First-principles data

Compound & Symmetry & System & Method & Result & experiment \\
\hline
CaPdMnGe2 & I-4m2 & (100) surface, 8.3 Å film & LDA & total magnetic moment per atom 0.64 μB per atom & - \\
Pd2InSb & #187 & substitutional Ga impurity at the Sb site, 1-in-8 replacement & HSEsol & electronic DOS in a window of about ±0.4 eV centered on the Fermi energy 0.379 states/eV per atom & - \\
Zr5Ti2N7 & #166 & substitutional W impurity at the Ti site, 25% W doping & PBEsol & electronic DOS in a window of about ±0.4 eV centered on the Fermi energy 0.363 states/eV per atom & - \\
Mg2GeO4 & #70 & (001) surface plane, thickness t = 10.8 Å & vdW-DF2 & E_vac − E_VBM 7.17 eV & - \\
chalcopyrite ZnSiAs2 & I-42d & - & HSE06 & calculated width of the largest electronic gap close to EF 1.770 eV; calculated energy of the lowest unoccupied state relative to the highest occupied state 1.770 eV & band gap = 1.7 eV \\
Hf3Ta4NbC8 & #8 & substitutional P impurity at the C site (site 2 of 8), 1-in-24 replacement & LDA & electronic DOS in a window of about ±0.4 eV centered on the Fermi energy 0.291 states/eV per atom & - \\
Y3Zr3TaN8 & #166 & - & HSE06 & electronic DOS in a window of about ±0.4 eV centered on the Fermi energy 0.136 states/eV per atom & - \\
Nb2WSe2Te4 & #156 & neutral missing Se atom (site 2 of 2), 36-atom supercell & rVV10 & electronic DOS in a window of about ±0.4 eV centered on the Fermi energy 0.751 states/eV per atom & - \\
CdAl2SnO6 & #146 & neutral missing Sn atom, 40-atom supercell & HSE06 & calculated width of the largest electronic gap close to EF 2.047 eV; calculated energy of the lowest unoccupied state relative to the highest occupied state 0.538 eV; total spin magnetic moment of the cell 4 μ_B; maximum atom-resolved spin moment 0.660 μ_B & - \\
La5Ru2Zn & #69 & substitutional Hf impurity at the La site (3-fold site), 1-in-20 replacement & PBEsol & a-axis lattice constant 11.08 Å; b 11.04 Å; cell parameter along the c axis 13.49 Å; mean dopant–neighbour distance over the 3 closest atoms 2.704 Å; per-atom volume change ΔV/V0 -1.729 % & - \\
TiGe2 & #180 & (0001) surface plane, thickness t = 11.3 Å & r²SCAN & E_surf 1.59 J/m2 & - \\
Hf4Ta4MnRu7 & #215 & - & PBEsol & ΔEf -0.49 eV atom⁻¹ & - \\
SrSn2O3 & #63 & - & vdW-DF2 & me* 0.33 m_0 & - \\
Ga5N2P3 & #44 & (100) surface plane, thickness t = 5.4 Å & r2SCAN+D3(BJ) & EA 4.39 eV & - \\
Au3Sn4 & - & (100)-oriented slab, ~8 Å thick, indexed on the ordered crystal's axes & PBEsol & work function 4.36 eV & - \\
InAlPSb & R3m & (11-20) surface, 8.4 Å film & r2SCAN+rVV10 & E_surf 0.47 J/m2 & - \\